Simulation summary

[PET-MAD-S 1.6+D3(BJ) (machine-learned potential)] Cd3S2Se (P3m1): volume = 26.0 Å³ per atom
[MACE-MPA-0 (machine-learned potential)] lead zirconate (Pnma, No. 62): formation energy = -2.59 eV per atom
[PBEsol] bismuth sulfide, 2D slab: ionization potential = 6.37 eV
[HSE06] ZnSnSb2 (I-42d), +1.6% uniaxial strain along [001]: theoretical smallest direct gap = 0.379 eV [observed: unstrained ZnSnSb2 (chalcopyrite, I-42d): band gap 0.4 eV]
[PET-OMAD-S (machine-learned potential)] SnGeSSe (R3m, No. 160): bulk modulus = 46 GPa
[PBEsol] scheelite strontium tungstate (I4₁/a, No. 88) (remark: doubtful): hole mass (harmonic mean over directions) = 2.406 m_e
[LDA] wurtzite BP (P63mc), +0.5% biaxial strain in the (0001) plane: theoretical band gap = 0.94 eV [observed: unstrained BP (F-43m): band gap 2.0 eV (298 K)]
[PBEsol] intermetallic CoNi₃ (P4/mmm, No. 123): theoretical band gap = 0.00 eV
[optB88-vdW] intermetallic TaNbRu₂ (P4/mmm, No. 123), -1.6% equibiaxial strain in (001) (remark: doubtful): energy relative to the unstrained cell = 7.347 meV/atom
[LDA] Zr₃Se₄Te₂, 2D slab, lattice parameters set to Pt₃Se₄Te₂ values: theoretical band gap = 0.00 eV
[r2SCAN] HfZrNb2O8 (P2): mean distance from the Nb site to its 6 nearest neighbours = 2.056 Å
[HSE06] wurtzite aluminum nitride (P6₃mc, No. 186), -2% equibiaxial strain in (0001): theoretical smallest direct gap = 5.746 eV [observed: unstrained AlN (2H, P63mc): band gap 6.2 eV (300 K)]
[SCAN] fluorite-type titanium hydride, under uniaxial strain of -2.4% in the [111] direction: volume = 7.1 Å³ per atom [observed: unstrained TiH2 (Fm-3m): volume 7.42 Å³/atom (diffraction)]
[PET-OMAD-S (machine-learned potential)] ScGa₂B₃N₆ (P3m1, No. 156): formation energy = -0.68 eV per atom
[PBEsol] SnSeTe, 2D slab, biaxially strained in plane by +3.6% (remark: doubtful): ionization potential = 5.33 eV
[LDA] Sc3BPb (Pm-3m), +4.5% shear strain between [110] and [001]: density of states within about 0.2 eV of the Fermi level = 0.283 states/eV per atom, energy relative to the unstrained cell = 7.889 meV/atom, shear stress = 2.931 GPa